D022 hafnium trialuminide
functional: r2SCAN
V/N: 17.0 Å3/atom

CdHgZn2Se4 (P3m1)
functional: PBEsol
Voigt–Reuss–Hill shear modulus: 18.85 GPa
polycrystalline Young's modulus (Hill): 50.86 GPa
stiffness matrix element C11: 79.02 GPa
stiffness matrix element C12: 43.31 GPa
stiffness matrix element C13: 39.17 GPa
stiffness matrix element C33: 106.5 GPa

intermetallic TaW₂Mo₅ (No. 139)
functional: mBEEF
mean density of states in a window of roughly ±0.2 eV centred on E_F: 0.474 states/eV per atom

hafnium zirconium titanium nitride (HfZr₂TiN₄) (No. 47)
functional: SevenNet-0 (machine-learned potential)
Voigt–Reuss–Hill shear modulus: 100.4 GPa
polycrystalline Young's modulus (Hill): 267.9 GPa
polycrystalline Poisson's ratio ν (Hill average): 0.334
polycrystalline longitudinal sound velocity: 6.957 km s⁻¹
polycrystalline transverse sound velocity: 3.471 km s⁻¹
Debye characteristic temperature from elastic data: 512.5 K

silver mercury indium sulfide (AgHg₂InS₄) (No. 121), +3% uniaxial deformation along [001]
functional: r2SCANh
theoretical E_gap: 0.88 eV

SrZrCo2 (P4/mmm)
functional: r2SCAN
density ρ: 6.258 g/cc
average nearest-neighbor distance: 2.841 Å
unit-cell parameter a: 3.325 Å
unit-cell parameter c: 7.122 Å
average of the 14 shortest interatomic distances from the Sr site: 3.300 Å

intermetallic TaVPd₂Al₂ (No. 115)
functional: SCAN
remark: doubtful: the gap is so narrow that the bands may be crossed or inverted
theoretical min. direct gap: 0.075 eV

SnGe₅Se₅Te (No. 156), P = 1.5 GPa
functional: PET-OMAD-S (machine-learned potential)
V/N: 22.5 Å3/atom

BN (P-6m2), +1% uniaxial strain along [0001]
functional: SCAN+rVV10
V/N: 8.8 Å3/atom
lab value: unstrained BN (F-43m): volume 5.91 Å³/atom (diffraction)

Ga₃CuP₂Se₂ (No. 115)
functional: MACE-MPA-0 (machine-learned potential)
V/N: 21.8 Å3/atom

Ba2STe (R3m)
functional: r2SCAN
lowest zone-center optical phonon frequency (negative if imaginary): 67.26 cm⁻¹
average κ_L at 300 K: 2.525 W/(m K)
in-plane (⊥ c) lattice thermal conductivity at 300 K: 2.513 W/(m K)
κ_L,c(300 K): 2.550 W/(m K)
average lattice thermal conductivity of the isotopically pure crystal at 300 K: 2.547 W/(m K)

C54 titanium disilicide (No. 70), +1.6% isotropic strain within the (100) plane
functional: PET-OMat-S (machine-learned potential)
V/N: 14.5 Å3/atom
lab value: unstrained TiSi2 (Fddd): volume 14.14 Å³/atom (diffraction)

IrPt (Pmma)
functional: HSE06
formation energy per atom: 0.23 eV/atom

rock salt stannous telluride, -2.25% uniaxial deformation along [001]
functional: vdW-DF3-opt1
theoretical E_gap: 0.00 eV
lab value: unstrained SnTe (rock-salt, Fm-3m): band gap 0.3 eV (0 K, direct)

LiSbTe2 (P4mm)
functional: RPA@r2SCAN
formation energy per atom: -0.48 eV/atom

Sn₂CN₄ (No. 41), -1.2% uniaxial deformation along [001]
functional: PBEsol
lowest zone-center optical phonon frequency (negative if imaginary): 38.32 cm⁻¹
mean electronic dielectric constant ε_∞: 4.478
n_∞ (orientational average): 2.116

SrBaPBr (No. 160)
functional: PBEsol
stiffness matrix element C33: 56.32 GPa
stiffness matrix element C44: 11.78 GPa
polycrystalline Poisson's ratio ν (Hill average): 0.283
polycrystalline longitudinal sound velocity: 3.462 km s⁻¹
polycrystalline transverse sound velocity: 1.905 km s⁻¹
Debye characteristic temperature from elastic data: 196.5 K

BaCdPb (P63/mmc)
functional: PET-OMAD-S (machine-learned potential)
remark: doubtful: it relaxed to a cell whose proportions differ from the given one's by over 8%
compression modulus: 26 GPa

silver barium bromide (AgBa₂Br₅) (No. 15), constrained to the AgPb₂Br₅ lattice
functional: r2SCAN
total (electronic + ionic) dielectric constant: 7.6

calcium cobalt carbide (Ca₃CoC₄) (No. 12)
functional: PET-OMat-S (machine-learned potential)
remark: doubtful: it relaxed to a cell whose proportions differ from the given one's by over 8%; without LO-TO splitting
ω_max(Γ): 1634 cm⁻¹

intermetallic Sc₂CoRu₂Ir (No. 12)
functional: revTPSS
remark: doubtful: it includes the strain energy of another functional's geometry
ΔH_mix relative to Sc₂Ru₃Ir (R3̄m) and Sc₂Co₃Ir (R3̄m): -4.589 meV/atom

InAl5P6 (C222)
functional: optPBE-vdW
hole effective mass m_h* harmonically averaged over directions: 0.404 m0

HgSnS2 (P4/mmm)
functional: HSE06
remark: doubtful: it includes the strain energy of another functional's geometry
formation energy per atom: -0.19 eV/atom

AlGa₃P₃N (No. 160)
functional: PET-OMat-S (machine-learned potential)
remark: without LO-TO splitting
ω_max(Γ): 557 cm⁻¹